Calculated properties

Within DFT (PBE), orthorhombic BaSi (barium monosilicide) (Cmcm, no. 63) (constrained to the SrSi lattice) is found to have an average Fermi velocity of 2.920 10⁵ m/s.
tetragonal hafnium dihydride was studied in PET-OMAD-S (machine-learned potential), where its volume per atom equals 8 A^3/atom. When it is measured, the volume is 8.79 Å³/atom (diffraction).
Within DFT (PBEsol), AlB2-type tantalum diboride (P6/mmm, no. 191) (shear strain of +3.6% between the [1-100] and [0001] directions) is found to have a theoretical band gap E_g of 0.0 eV. In the lab, unstrained TaB2 (P6/mmm) shows a band gap of 0 eV (metallic, no gap).
Within DFT (PBEsol), Mg2GeO4 (Fd-3m) (+0.75% biaxial strain in the (001) plane) is found to have an electron effective mass m* of 0.32 m0.
Within LAK, hexagonal diamond Si (P63/mmc) (+1.5% shear strain between [1-100] and [11-20]) is found to have a total energy per atom referenced to zero strain of 1.126 meV per atom and a σ_shear of 1.178 GPa.
cubic In4SbN3 (P-43m, no. 215) was studied in DFT-LDA, where its volume per atom equals 19 A^3/atom.
antiperovskite Sr3NBi was studied in LDA (VWN), where its theoretical band gap E_g equals 0.2 eV. Measurements on it find an optical gap of 0.89 eV (at an unstated temperature, by diffuse reflectance, on a powder).
Within DFT (r2SCAN), WC-type NbN (P-6m2) (at 4.5 GPa) is found to have a volume per atom of 11 A^3/atom. When NbN (P-6m2) at ambient pressure is measured, the volume is 10.44 Å³/atom (diffraction).
Within mBJ, tetragonal KLiSe (P4/nmm, no. 129) (under biaxial strain of +1.5% in the (110) plane, other dimensions fixed) is found to have a theoretical lowest direct band-gap energy E_dir of 4.391 eV.
Within DFT (PBEsol), WC-type molybdenum phosphide is found to have an incompressibility of 238 GPa. In the lab, it shows a bulk modulus of 213 GPa (WC-type hexagonal, powder, 300 K, high-pressure synchrotron XRD).
Within MACE-MPA-0 (machine-learned potential), trigonal NiCuAl (P3m1, no. 156) is found to have a wavenumber of the lowest-lying optical phonon at the Brillouin zone centre (negative if imaginary) of 107.0 cm^-1.
Within DFT (PBEsol), tetragonal KMgBi (P4/nmm, no. 129) is found to have a volume per atom of 33 A^3/atom.
Within DFT (PBE), hexagonal TaP (tantalum phosphide) (P-6m2, no. 187) is found to have a DOS within ~0.2 eV of E_F of 0.145 states/eV per atom.
cubic SnOS (P213, no. 198) was studied in mBJ, where its hole eff. mass (directional harmonic avg.) equals 1.403 m0.
Zn2STe (R3m) (-1.5% uniaxial strain along [0001]) was studied in WC, where its theoretical lowest direct band-gap energy E_dir equals 0.295 eV.
Within PET-OMAD-S (machine-learned potential), tetragonal RuCuAl4 (I422, no. 97) (remark: doubtful: the cell is unstable against strain in DFT) is found to have an elastic stiffness coefficient c44 of 41.79 GPa and a Hill-averaged Poisson ratio of 0.366.
Within DFT (PBE), rocksalt barium oxide is found to have an electron effective mass m* of 0.51 m0. In experiments on BaO (phase not stated), the electron mass is 0.59 m_e (600 K, Hall mobility).
Within PET-OMat-S (machine-learned potential), RuIrCuPt (P4mm) is found to have a volume per atom of 14 A^3/atom.
stishovite (SiO2) (P42/mnm) (-2.4% uniaxial strain along [110]) was studied in HSE06@PBE, where its theoretical band gap E_g equals 7.7 eV. As measured, unstrained SiO2 (P42/mnm) has an optical gap of 8.75 eV (single crystal, 290 K, optical absorption threshold).
Within PET-OMAD-S (machine-learned potential), tetragonal In2BP3 (I-4m2, no. 119) (remark: without LO-TO splitting) is found to have a maximum zone-center phonon frequency (no LO-TO splitting) of 597 cm^-1.
Within DFT (r2SCAN), TiTaC2 (R-3m) is found to have a volume per atom of 11 A^3/atom.
galena (lead(II) sulfide) was studied in DFT (PBEsol), where its incompressibility equals 60 GPa. In the lab, it shows a bulk modulus of 62.8 GPa (rocksalt (B1)).
Within AM05, hexagonal AlP2 (P6/mmm, no. 191) is found to have a DOS within ~0.2 eV of E_F of 0.396 states/eV per atom, an average Fermi velocity of 12.83 10⁵ m/s, an intraband plasma frequency ω_p (isotropic average) of 11.71 eV, an ab-plane unscreened plasma frequency of 12.54 eV, a c-axis Drude plasma frequency of 9.849 eV and an orientation-averaged ρλ product of 4.996 10⁻¹⁶ Ω m².
GaN (gallium nitride) (under biaxial strain of -2.25% in the (0001) plane, other dimensions fixed) was studied in HSE06@PBE, where its theoretical band gap E_g equals 3.5 eV. Experimentally, unstrained GaN (P63mc) has a band gap of 3.44 eV (direct).